Calculated properties

Within r2SCAN meta-GGA, Zr2Sc3P4 (space group No. 166) is found to have a V/N of 19.5 Å3/atom.

Within HSE06 hybrid DFT, Ag3Cl2 (space group No. 216) is found to have a V/N of 26.7 Å3/atom.

Within r2SCAN meta-GGA, FeLi3K2S4 (space group No. 21) is found to have a V/N of 20.9 Å3/atom.

Within r2SCAN meta-GGA, Ag3SbS4 (space group No. 31) is found to have a V/N of 24.2 Å3/atom.

Within r2SCAN meta-GGA, AlEuLiH6 (space group No. 216) is found to have a V/N of 10.7 Å3/atom.

Within r2SCAN+rVV10, GeAs4Te4 (space group No. 164) is found to have a V/N of 25.7 Å3/atom.

Pd2NiRb3F9 (space group No. 123) was studied in r2SCAN+U, where its V/N equals 15.1 Å3/atom.

tetragonal CoSe was studied in r2SCAN meta-GGA, where its V/N equals 19.9 Å3/atom. Experimentally, CoSe (P63/mmc) has a volume of 15.12 Å³/atom (diffraction).

Lu2MnAu2 (space group P4/mbm) was studied in r2SCAN meta-GGA, where its V/N equals 21.7 Å3/atom.

Au2PtCaSi (space group No. 129) was studied in r2SCAN meta-GGA, where its V/N equals 19.9 Å3/atom.

RuTeSe (space group No. 31) was studied in r2SCAN meta-GGA, where its V/N equals 20.8 Å3/atom.

Within HSE06 hybrid DFT, ThAl2CaO6 (space group No. 11) is found to have a V/N of 10.5 Å3/atom.

Na2AgHgF7 (space group Imma) was studied in r2SCAN meta-GGA, where its V/N equals 14.4 Å3/atom.

Within r2SCAN meta-GGA, FeLiS2 (space group No. 146) is found to have a V/N of 24.1 Å3/atom.

Rb2AgFeCl6 (space group C2/m) was studied in r2SCAN+U+rVV10, where its V/N equals 25.5 Å3/atom.

LiIrSn4 (space group I4/mcm) was studied in r2SCAN meta-GGA, where its V/N equals 20.8 Å3/atom. Experiment gives LiIrSn4 (I4/mcm) a volume of 20.35 Å³/atom (diffraction).

Within r2SCAN meta-GGA, TaHfBiS6 (space group No. 146) is found to have a V/N of 24.4 Å3/atom.

Within r2SCAN+U+rVV10, ReNiMg2O6 (space group No. 146) is found to have a V/N of 10.3 Å3/atom.

MnLaO4 (space group No. 141) was studied in DFT (PBE), where its V/N equals 15.2 Å3/atom.

La3BN4 (space group No. 36) was studied in r2SCANh, where its V/N equals 15.4 Å3/atom.

FeTe (space group I-4m2) was studied in r2SCAN meta-GGA, where its V/N equals 28.1 Å3/atom. In experiments on FeTe (P63/mmc), the volume is 17.67 Å³/atom (diffraction).

Within r2SCAN meta-GGA, Fe3Ni6Si3O16 (space group No. 5) is found to have a V/N of 9.6 Å3/atom.

Within r2SCAN meta-GGA, NaSb3O8 (space group No. 23) is found to have a V/N of 11.8 Å3/atom.

Within r2SCAN meta-GGA, Al5Rh6Si2 (space group No. 166) is found to have a V/N of 13.7 Å3/atom.

Within DFT (PBEsol), LiCo2H2 (space group P-3m1) is found to have a V/N of 7.2 Å3/atom.

Within r2SCAN meta-GGA, In2Ra3O5Cl2 (space group No. 139) is found to have a V/N of 19.9 Å3/atom.

SbAs (space group No. 160) was studied in r2SCAN meta-GGA, where its V/N equals 26.7 Å3/atom. Experiment gives SbAs (R-3m) a volume of 25.35 Å³/atom (diffraction).

Within r2SCAN meta-GGA, BaZn2P2O8 (space group No. 150) (spin polarisation off) is found to have a V/N of 15.2 Å3/atom. Measurements on BaZn2P2O8 (P21/c) find a volume of 14.78 Å³/atom (diffraction).

VAg2TlO4 (space group No. 121) was studied in r2SCAN meta-GGA, where its V/N equals 15.6 Å3/atom.

Within r2SCAN+U, trirutile FeNiLiF6 (space group No. 102) is found to have a V/N of 10.9 Å3/atom.

(C3H7N)(C2N2S4) (space group P1) was studied in r2SCAN+D4, where its V/N equals 13.6 Å3/atom.

BaMnO2 (space group Cmcm) was studied in r2SCAN+rVV10, where its V/N equals 15.4 Å3/atom.